DFT results

Q: What does DFT-LDA give for La$_2$Pt$_3$Ag$_3$ (space group Amm2)?
A: The average DOS within approximately ±0.2 eV of the Fermi level is 0.488 states/eV per atom.

Task: estimate the PET-MAD-S 1.6 (machine-learned potential) result for Ag$_2$Pt$_2$Ga (space group Immm) (remark: without LO-TO splitting).
Answer: maximum zone-center phonon frequency (no LO-TO splitting) 276 1/cm

Task: estimate the r2SCAN meta-GGA result for MoCo$_4$Al$_5$ (space group P4/mmm).
Answer: crystal density 6.451 g cm⁻³, ⟨d$_{NN}$⟩ 2.468 Å, unit-cell edge length a 2.820 Å, cell length c 15.11 Å and average nearest-neighbor distance at the 8-coordinate Mo site 2.764 Å

Q: What does rVV10 give for oxammite (C$_2$H$_{10}$N$_2$O$_5$)?
A: The theoretical minimum direct band gap is 3.314 eV.

Q: What does r2SCAN meta-GGA give for CoNiAl12 (space group P-1) (+1.2% uniaxial strain along [001])?
A: The unit-cell edge length a is 5.316 Å, the b-axis length is 5.465 Å, the cell length c is 8.218 Å, the crystal density is 3.471 g cm⁻³, the ⟨d$_{NN}$⟩ is 2.527 Å and the d$_{min}$(Al–first shell) is 2.446 Å.

Q: What does r2SCAN meta-GGA give for CsK$_2$Cu$_3$C$_6$ (space group C2/m)?
A: The V/N is 24.6 Å^3/atom.

Q: What does GW (G0W0@r2SCAN) give for wolframite-type NiMoO4 (space group P2/c)?
A: The theoretical VBM–CBM gap is 2.66 eV.
Measurements on it find a band gap of 1.7 eV (polycrystal, 295 K, optical reflectance edge).

Task: estimate the HSE06 hybrid DFT result for LiCdInSe3 (space group Cm).
Answer: formation energy from the elements -0.92 eV/atom

Task: estimate the DFT (PBEsol) result for AlTaNb2W4 (space group C2/m).
Answer: V/N 16.2 Å^3/atom

Task: estimate the GFN1-xTB (tight binding) result for Mo3S5Se (space group P3m1) (remark: doubtful: it relaxed to a cell whose proportions differ from the given one's by over 8%).
Answer: V/N 18.1 Å^3/atom

Task: estimate the DFT (PBEsol) result for NpCo$_2$Ge$_2$ (space group I4/mmm).
Answer: unit-cell edge length a 3.892 Å, cell length c 10.04 Å, crystal density 10.93 g cm⁻³ and ⟨d$_{NN}$⟩ 2.450 Å
In the lab, it shows c = 9.556 Å (ThCr2Si2 type).

Task: estimate the MACE-MPA-0 (machine-learned potential) result for Sc2CoAl (space group P4/mmm).
Answer: formation energy from the elements -0.42 eV/atom

Task: estimate the r2SCAN meta-GGA result for Sn$_4$Zn$_2$S$_3$Se$_3$ (space group C2/m) (at 3 GPa).
Answer: V/N 22.1 Å^3/atom

Q: What does SOGGA give for Rb$_3$CrTe$_4$ (space group I$\bar{4}$3m) (-1.5% biaxial strain in the (001) plane, other dimensions held)?
A: The average DOS within approximately ±0.2 eV of the Fermi level is 0.502 states/eV per atom, the spin polarization around the Fermi energy is 99.81 %, the largest atomic spin magnetic moment is 1.410 μB, the strain energy is 1.842 meV/atom and the direction-averaged in-plane stress σ$_{ip}$ (positive for tension) is -0.515 GPa.

Q: What does r2SCAN meta-GGA give for SrCaCu4O4 (space group I-4m2) (+2.25% shear strain between [100] and [001])?
A: The direction-averaged hole mass m$_h$ (harmonic mean) is 0.723 m₀, the strain energy is 0.551 meV/atom and the shear stress τ is 0.631 GPa.

Q: What does r2SCAN+SOC give for IrRu3 (space group Pm-3m)?
A: The average DOS within approximately ±0.2 eV of the Fermi level is 0.894 states/eV per atom.

Q: What does MACE-MPA-0 (machine-learned potential) give for In$_6$GaP$_7$ (space group R3) (remark: without LO-TO splitting)?
A: The maximum zone-center phonon frequency (no LO-TO splitting) is 325 1/cm.

Q: What does AM05 give for Cu$_4$SiGeS$_6$ (space group P1)?
A: The formation energy from the elements is -0.41 eV/atom.

Q: What does HSE06 hybrid DFT give for MgVO3 (space group Cmcm) (+0.8% biaxial strain in the (100) plane)?
A: The net magnetic moment μ is 0.20 Bohr magnetons per atom.

Q: What does PET-OMat-S (machine-learned potential) give for W3Ni (space group Pm-3n)?
A: The longitudinal sound velocity v$_l$ (polycrystalline) is 5.026 km/s, the S-wave velocity of the polycrystalline material is 2.591 km/s and the Debye temperature from elastic constants is 350.8 K.

Q: What does r2SCAN meta-GGA give for Pd3Cd (space group Pm-3m) (on the lattice of Pd3In)?
A: The bulk modulus B is 148 GPa.

Task: estimate the HLE17 result for 3R-MoSe$_2$ (space group R3m).
Answer: theoretical VBM–CBM gap 1.15 eV
As measured, MoSe2 (3-layer polytype, R3m) has an optical gap of 1.4 eV (nanostructure, 2 layers, 4 K, photoluminescence).

Q: What does HSE06 hybrid DFT give for HfTiGe$_2$O$_8$ (space group I$\bar{4}$) (-1.6% biaxial strain in the (001) plane)?
A: The theoretical VBM–CBM gap is 4.44 eV.

Q: What does PET-OMat-S (machine-learned potential) give for Gd$_2$MoO$_2$ (space group I4/mmm)?
A: The stiffness matrix element C44 is 24.57 GPa, the Poisson's ratio (Voigt–Reuss–Hill average) is 0.206, the longitudinal sound velocity v$_l$ (polycrystalline) is 3.382 km/s, the S-wave velocity of the polycrystalline material is 2.058 km/s and the Debye temperature from elastic constants is 242.0 K.